| crystal | symmetry | system | measured | method | mean atomic volume [Å3/atom] |
|---|---|---|---|---|---|
| cubic CaSiO3 perovskite | Pm-3m | - | CaSiO3 (P-1): volume 13.23 Å³/atom (diffraction) | DFT (PBEsol) | 9 |
| SrRhIrGe2 | I-4m2 | - | - | PET-MAD-S 1.6 (machine-learned potential) | 19 |
| orthorhombic In<sub>3</sub>Al<sub>2</sub>Sb<sub>2</sub>As<sub>3</sub> | #44 | +1% biaxial strain in the (010) plane | - | PET-OMat-S (machine-learned potential) | 30 |
| B20-type MnGe | - | spins parallel | - | DFT (PBEsol) | 13 |
| hexagonal Zr<sub>2</sub>InN | #194 | -1.6% biaxial strain in the (0001) plane | - | HISS | 17 |
| CuPN2 | I-42d | +2.4% biaxial strain in the (001) plane | - | DFT (LDA) | 9 |
| orthorhombic YOCl | #59 | - | YOCl (P4/nmm): volume 16.75 Å³/atom (diffraction) | SevenNet-0+D3(BJ) (machine-learned potential) | 21 |
| rhombohedral ScHfP<sub>2</sub> | #166 | - | - | DFT (PBEsol) | 18 |